Calculated properties

| Crystal | Symmetry | System | Method | Atomic volume [A^3/atom] | experimental value |
|---|---|---|---|---|---|
| Hf$_{3}$TaC | Pm$\bar{3}$m, no. 221 | - | MACE-MPA-0 (machine-learned potential) | 18 | - |
| In$_{2}$Al$_{5}$As$_{6}$Bi | R3m, no. 160 | - | DFT-PBEsol | 25 | - |
| Mg$_{4}$RhPd$_{2}$Au | R$\bar{3}$m, no. 166 | +1% uniaxial deformation along [0001] | r2SCAN+SOC | 16 | - |
| Cd$_{5}$Hg$_{3}$S$_{8}$ | P3m1, no. 156 | biaxially strained by -2% in the (0001) plane | PET-MAD-S 1.6+D3(BJ) (machine-learned potential) | 25 | - |
| Pd$_{3}$PtS$_{8}$ | P$\bar{3}$m1, no. 164 | - | r2SCAN+D3(BJ) | 18 | - |
| LiNa2BN2 | I4/mmm | - | DFT-PBEsol | 13 | - |
| B$_{2}$PSb | R3m, no. 160 | +1% uniaxial deformation along [0001] | DFT (LDA) | 15 | - |
| zinc blende cadmium sulfide | - | +1.6% uniaxial deformation along [111] | DFT (LDA) | 24 | unstrained CdS (F-43m): volume = 24.81 Å³/atom (diffraction) |
| IrZn$_{6}$ | Fm$\bar{3}$m, no. 225 | - | DFT-PBEsol | 15 | - |
| Sc$_{2}$AuCu | Fm$\bar{3}$m, no. 225 | - | DFT-PBEsol | 18 | - |
| KClF$_{6}$ | R$\bar{3}$, no. 148 | +0.75% uniaxial deformation along [11$\bar{2}$0] | r2SCAN+D3(BJ) | 14 | - |
| Nb$_{6}$SnBi | Pm$\bar{3}$, no. 200 | - | DFT-PBEsol | 18 | - |
| TaAu$_{5}$ | C2/m, no. 12 | P = 6 GPa | hybrid DFT (HSE06) | 17 | - |
| Cs$_{2}$TeI$_{4}$ | I4/mmm, no. 139 | - | SCAN+rVV10 | 51 | - |
| BaAuSi | P6$_{3}$/mmc, no. 194 | - | DFT (r2SCAN) | 27 | - |
| Cu$_{2}$MnSiSe$_{4}$ | I$\bar{4}$2m, no. 121 | - | DFT (LDA) | 21 | - |